GeSi2N4 (Pm), (010)-plane biaxial strain: -2.25% by HSE06@PBE => theoretical Eg 5.05 eV
CsLaTi2Se6 (P-6m2), fixed CsLaZr2Se6 cell by PBE => theoretical Eg 0.00 eV
Sc2PbS4 (Pnma), +2.4% biaxial strain in the (001) plane, other dimensions held by PBEsol => theoretical Eg 1.51 eV
AgCuNiSn (F-43m), (001)-plane biaxial strain: +1.5% by r2SCAN+rVV10 => theoretical Eg 0.00 eV
MoReS2Te2 (P3m1) by vdW-DF2 => theoretical Eg 0.00 eV
paraelectric LiNbO3 (R-3c), at a pressure of 20 GPa by PBE => theoretical Eg 2.74 eV; vs lab value: LiNbO3 (trigonal, R3c) at ambient pressure: band gap = 4.0 eV
CoNiB2 (Amm2), (001)-plane biaxial strain: +1.5% by BLYP => theoretical Eg 0.00 eV
cubic KCdF3 (Pm-3m), at a pressure of 1.5 GPa by PBEsol => theoretical Eg 2.94 eV
Ti4Pt3NiGe4 (R3m), (0001)-plane biaxial strain: -1.5% by PBEsol => theoretical Eg 0.76 eV
Ta5CrN6 (P-31m) by LDA => theoretical Eg 0.00 eV
ordered FeSe0.5S0.5 (Pmc21) by LDA => theoretical Eg 0.00 eV
LiF (Fm-3m), +1% biaxial strain in the (001) plane, other dimensions held by GW (G₀W₀@PBE) => theoretical Eg 13.14 eV; vs lab value: unstrained LiF (NaCl structure, Fm-3m): band gap = 13.6 eV
PtPdSi (F-43m), (001)-plane biaxial strain: +3% by PBE => theoretical Eg 0.00 eV
ordered Nb0.5Ta0.5W (P2/m) by MS2 => theoretical Eg 0.00 eV
ZrSSe (P-6m2) by LDA => theoretical Eg 0.00 eV; vs lab value: ZrSSe (P-3m1): band gap = 1.46 eV (single crystal, n-type, approximate)
Ga2TeSe (R3m) by PBE+D3(BJ) => theoretical Eg 0.37 eV; vs lab value: GaTe0.5Se0.5 (alloy, monoclinic, C2/m): band gap = 1.8 eV (nanostructure, photoluminescence)